First-principles data

formula & symmetry & system & measured & theory & remark & result \\
\hline
AlHg & P-6m2 & - & - & DFT (PBE) & - & lowest optical phonon at the zone centre (negative if imaginary) 59.73 cm⁻¹ \\
Na$_2$ZrMoO$_6$ & No. 146 & - & - & PET-MAD-S 1.6+D3(BJ) (machine-learned potential) & without LO-TO splitting & top optical phonon 887 cm-1 \\
Co$_2$ZrSi$_2$ & No. 139 & - & - & DFT-LDA & - & density of states within about 0.2 eV of the Fermi level 0.507 states/eV per atom \\
MgCu2-type Ni$_2$Y & - & - & volume = 15.43 Å³/atom (diffraction) & DFT-LDA & - & volume 14.2 Å³/atom \\
NbWSSe$_3$ & No. 156 & -0.5% biaxial strain in the (0001) plane & - & PBE+D3(BJ) & - & computed band gap 0.00 eV \\
Rb$_2$InGaSe$_4$ & No. 121 & - & - & MACE-MPA-0 (machine-learned potential) & - & elastic constant C44 6.61 GPa; Poisson's ratio (Hill average) 0.263; longitudinal speed of sound in a polycrystal 2.699 km/s; transverse speed of sound in a polycrystal 1.530 km/s; elastic Debye temperature 160.1 K \\
Sc$_4$Al$_3$N$_7$ & No. 160 & - & - & DFT (PBEsol) & - & volume 10.0 Å³/atom \\
zinc-blende SiGe & F-43m & - & - & PW91 & - & shear modulus (Hill average) 54.78 GPa; Young's modulus (Hill average) 131.9 GPa; energy relative to the I-4m2 structure 12.47 meV/atom; Poisson's ratio (Hill average) 0.204; Vickers hardness (empirical estimate) 8.272 GPa \\